AlB2-type chromium diboride (P6/mmm, no. 191), biaxially strained by -1% in the (0001) plane; DFT (LDA); magnetization M: 0.1 μB/atom
InAu8 (I4/mmm, no. 139), uniaxially strained by -2.25% along [110]; DFT-r2SCAN; mean ε_trans: 1.104 %
ZnPt4Zr2Mg (R-3m, no. 166); DFT-r2SCAN; density of electronic states g(E) within roughly 0.2 eV on either side of the Fermi level: 0.492 states/eV per atom
Co4YNaO8 (F-43m, no. 216), biaxially strained by -2% in the (001) plane; DFT-PBEsol (remark: doubtful); average electron effective mass: 1.00 mₑ
CuAuMn2N (P4/mmm, no. 123); PBEsol+DMFT; max. long-lived d moment (PM state): 3.300 μB; largest instantaneous d-shell magnetic moment: 3.506 μB
CuCo3NbTa (R3m, no. 160); DFT-HSE06 (remark: doubtful: a missing or small moment may come from starting with too little spin, or none); formation energy from the elements: 0.4 eV atom⁻¹
PtSe2 (platinum diselenide) (Pnnm, no. 58); DFT-PBEsol; cell volume per atom: 20 Å3/atom [measured: PtSe2 (P-3m1): volume = 20.18 Å³/atom (diffraction)]
Ni7Ta (P-6m2, no. 187); EAM (force field) (remark: without LO-TO splitting); maximum zone-center phonon frequency (no LO-TO splitting): 304 cm^-1
C6Cl2N2S4 (P21/c, no. 14); rVV10 (remark: doubtful); orientationally averaged effective hole mass (harmonic average): 3.577 mₑ
Pb3Sn2Se5 (I4/mmm); DFT-PBEsol; cell volume per atom: 28 Å3/atom
Rh2CoSe4 (C2/m, no. 12), [001]–[010] shear strain: +5.4%; DFT-PBEsol; mean distance to the closest neighbouring atom: 2.413 Å; shortest Rh–neighbor distance in the first coordination shell: 2.417 Å; longest Rh bond length in the first coordination shell: 2.739 Å
Nb4Co3PtSi8 (I-42m); PET-OMat-S (machine-learned potential); min. optical phonon freq. at Γ (imag. as negative): 91.98 cm^-1
NiMnSb2 (P-3m1, no. 164); r2SCAN+SOC (remark: not the ground state); calculated E_gap: 0.0 eV
Sc2ZnO (R-3m, no. 166); DFT-r2SCAN; C13: 70.62 GPa; C33: 179.8 GPa; C44: 81.27 GPa; Poisson's ratio (Voigt–Reuss–Hill average): 0.240; polycrystalline longitudinal elastic wave velocity vl: 6.567 km s⁻¹; polycrystalline transverse sound velocity: 3.841 km s⁻¹
1T-niobium diselenide, uniaxially strained by -2.4% along [1-100]; r2SCAN+D3(BJ); cell volume per atom: 22 Å3/atom [measured: unstrained NbSe2 (P-6m2): volume = 22.24 Å³/atom (diffraction)]
Ag2C3S3 (P-1, no. 2), in the Cu2C3S3 lattice; BEEF-vdW; density of electronic states g(E) within roughly 0.4 eV on either side of the Fermi level: 0.197 states/eV per atom
Al3GaIn3P7 (R3m, no. 160); DFT-HSE06; cell volume per atom: 23 Å3/atom
PdCsC2N2Br (I4/mmm, no. 139); DFT-HSE06; calculated lowest direct bandgap: 3.033 eV
Mo2W3 (Fmmm, no. 69), +1.5% uniaxial deformation along [001], cell otherwise fixed; DFT-PBEsol (remark: doubtful); strain energy: 5.103 meV per atom
Mo4W4Nb3Ta3 (Amm2, no. 38), Amm2 chemical order, 50% hetero-pairs; DFT-HSE06; density of electronic states g(E) within roughly 0.4 eV on either side of the Fermi level: 0.529 states/eV per atom
BaZnO2 (barium zincate) (P4/nmm, no. 129); BEEF-vdW; cell volume per atom: 16 Å3/atom [measured: BaZnO2 (P3121): volume = 17.00 Å³/atom (diffraction)]
C4Cl4S3 (P-1, no. 2), at 4.5 GPa; HSE06+D3(BJ); calculated E_gap: 2.6 eV
Y4NiGa3 (Imm2); DFT-PBEsol; formation energy from the elements: -0.6 eV atom⁻¹
Ni2Cu3 (Immm); DFT-r2SCAN; polycrystalline longitudinal elastic wave velocity vl: 5.459 km s⁻¹; polycrystalline transverse sound velocity: 2.748 km s⁻¹; Debye characteristic temperature from elastic data: 412.4 K